Calculated properties

r2SCAN gives As1 Pt1 Sc1 (P-62m) a V/N of 17.2 Å^3/atom.

r2SCAN gives CoGaSe3 (Pnma) a principal component of the electric field gradient at the cobalt site of 2.03 ×10²¹ V/m², an EFG asymmetry parameter η at the Co site of 0.67, an abs(C_Q) for Co of 20.7 MHz, a maximum cobalt nuclear quadrupole resonance (NQR) frequency of 4.22 MHz, a principal component of the electric field gradient at the gallium site of 0.61 ×10²¹ V/m² and an EFG asymmetry parameter η at the Ga site of 1.

r2SCAN gives Pd4 Sc3 Zr1 (R-3m) a real part of the dielectric function at 633 nm of -5.6 and an Im(ε) at 633 nm of 6.8.

In experiments on C10H6N2O4 (C2/c), the volume is 10.68 Å³/atom (293 K, diffraction). r2SCAN+rVV10 gives C10H6N2O4 (C2/c) a V/N of 9.9 Å^3/atom.

r2SCAN+rVV10 gives K3Y2CrSe6 (C2/m) a normalized first moment of the occupied Se 4p projected density of states about the VBM of -1.82 eV.

r2SCAN+rVV10 predicts that C6H12N2O4 (P2_1) has a formation energy from the elements of -0.51 eV per atom.

r2SCAN predicts that the 99Ru Mössbauer spectrum of Co3 P4 Ru3 Sc1 (P-6m2) has a δ_IS (Ru, rel. to Ru metal) of -0.41 mm/s.

r2SCAN gives Ti2InC MAX phase a free-carrier plasma energy without interband screening of 3.62 eV, a minimum unscreened ħω_p over polarizations of 1.83 eV, a lowest plasmon energy ħω_pl of 15.04 eV, a solar absorptance of an opaque sample of 48 %, a T_lum (film thickness 10 nm) of 22 % and an energy width ΔE of the hyperbolic window of 0.00 eV.

r2SCAN predicts that Y2Rh5As2 (P4/mmm) has a minimum Rh–As interatomic distance of 2.35 Å, a d_NN(Rh–Rh) of 2.91 Å and a minimum Y–Rh interatomic distance of 2.91 Å.

r2SCAN+rVV10 gives C9H14N3O10S3Sm (P-1) a bulk modulus B of 24 GPa.

r2SCAN predicts that CaYNi2In4 (Amm2) has a principal component of the electric field gradient at the calcium site of -1.83 ×10²¹ V/m², an EFG asymmetry parameter η at the Ca site of 0.98, an abs(C_Q) for Ca of 1.81 MHz, a maximum calcium nuclear quadrupole resonance (NQR) frequency of 0.347 MHz, a principal component of the electric field gradient at the yttrium site of 6.34 ×10²¹ V/m² and an EFG asymmetry parameter η at the Y site of 0.89.

r2SCAN gives Co4 Sn1 U1 (F-43m) a principal component of the electric field gradient at the uranium site of 0.00 ×10²¹ V/m², a principal component of the electric field gradient at the cobalt site of -5.95 ×10²¹ V/m², an EFG asymmetry parameter η at the Co site of 0.00, an abs(C_Q) for Co of 60.4 MHz, a maximum cobalt nuclear quadrupole resonance (NQR) frequency of 12.9 MHz and a principal component of the electric field gradient at the tin site of 0.00 ×10²¹ V/m².

r2SCAN predicts that SrAlCmO4 (I4mm) has a max. atomic-sphere spin moment m_s of 6.45 Bohr magnetons.

r2SCAN+rVV10 gives S4 Sb1 Ti1 (P2/m) a bulk modulus B of 37 GPa.

r2SCAN predicts that Ni8 Rh2 Ru1 (C2/m) has a magnetization M of 0.86 Bohr magnetons per atom.

r2SCAN gives palladium ditelluride (Pa-3) a real part of the dielectric function at 633 nm of -6.5 and an Im(ε) at 633 nm of 18.

r2SCAN predicts that KAg2PSeS3 (Cm) has an electron effective mass along a direction 16° from the reciprocal axis c* of 0.22 m₀, an electron effective mass m_e* along the b direction of 0.23 m₀ and an electron effective mass along a direction 16° from [100] of 0.32 m₀.

r2SCAN gives As1 Cu2 S3 (Cmc2_1) a V/N of 19.7 Å^3/atom.

r2SCAN gives In4 Sc3 Y2 (Pnma) an In 5p orbital occupancy per atom of 2.6 and an occupied In 5p band center relative to the Fermi level of -1.60 eV.

r2SCAN predicts that Al1 Hf1 Rh1 (Pnma) has a mean Bader effective charge Q_B of Hf of 1.60 e, a mean Bader effective charge Q_B of Rh of -3.10 e and a mean Bader effective charge Q_B of Al of 1.50 e.

r2SCAN+U predicts that PbMnCr2O8 (C2/m) has a VB1–VB2 splitting in the spin channel of the VBM of 0.00 eV.

r2SCAN+rVV10 predicts that Ag1 Pd2 Te4 (P2/m) has a Fermi-level density of states g(E_F) in the presence of SOC of 0.42 per eV per atom.

r2SCAN+rVV10 shifted to the HSE06 gap predicts that Sb(SH)S (Pnma) has a refractive index in the long-wavelength limit of 2.89, an electronic dielectric constant of 8.35, a real refractive index (589 nm) of 3.22, a birefringence Δn at long wavelengths of 0.489, a birefringence (λ = 589 nm) of 0.707 and a photon energy hν at the 1 per micron onset of direct absorption of 2.79 eV.

HSE06 gives Br6 Cs1 Pu1 Y1 (P-31c) a calculated direct gap E_g^dir of 1.70 eV.

r2SCAN gives Co3 V2 Zn2 (R-3m) a magnetization M of 0.00 Bohr magnetons per atom.

r2SCAN gives Co1 In1 S3 Ti1 (P2_1/m) a calculated band gap volume deformation potential of 0.30 eV, a calculated hydrostatic deformation potential of the lowest direct gap (dE/d ln V) of 0.28 eV and a relative change in magnetic moment per unit volumetric strain, (dM/M)/(dV/V) of 0.34.

r2SCAN gives Au6 Pd1 Zn8 (R-3) an interband imaginary permittivity ε″ at 0.5 eV of 141, an interband imaginary permittivity ε″ at 0.75 eV of 61, an interband imaginary permittivity ε″ at 1 eV of 34, an interband imaginary permittivity ε″ at 1.25 eV of 25, an interband imaginary permittivity ε″ at 1.5 eV of 21 and an interband imaginary permittivity ε″ at 2 eV of 12.

r2SCAN+U+rVV10 gives MnSn2Cl6 (P42/mnm) an electron effective mass m* of 1.20 m₀.

r2SCAN gives Ca3 Ga4 Ru4 (I-43m) a modulus of elasticity in shear of 42.4 GPa, an elastic modulus (E) of 111 GPa, a Poisson's ratio of 0.31, a mass density of 6.02 g/cm^3, a bulk modulus (K) of 98.4 GPa and an A_U of 0.02.

r2SCAN gives Au3 Sc1 (Pmmn) a Sc 3d orbital occupancy per atom of 1.9, an occupied Sc 3d band center relative to the Fermi level of -2.79 eV, an Au 5d orbital occupancy per atom of 9.7 and an occupied Au 5d band center relative to the Fermi level of -4.79 eV.

r2SCAN+rVV10 gives Ag2 Au1 Se4 Sn1 (I-42m) a minimum Au–Se interatomic distance of 2.57 Å, a minimum Sn–Se interatomic distance of 2.57 Å and a minimum Ag–Se interatomic distance of 2.59 Å.

r2SCAN+rVV10 predicts that N1 O1 P2 Sr6 (C2/m) has a principal component of the electric field gradient at the nitrogen site of -0.39 ×10²¹ V/m², an EFG asymmetry parameter η at the N site of 0.54, an abs(C_Q) for N of 0.191 MHz and a maximum nitrogen nuclear quadrupole resonance (NQR) frequency of 0.169 MHz.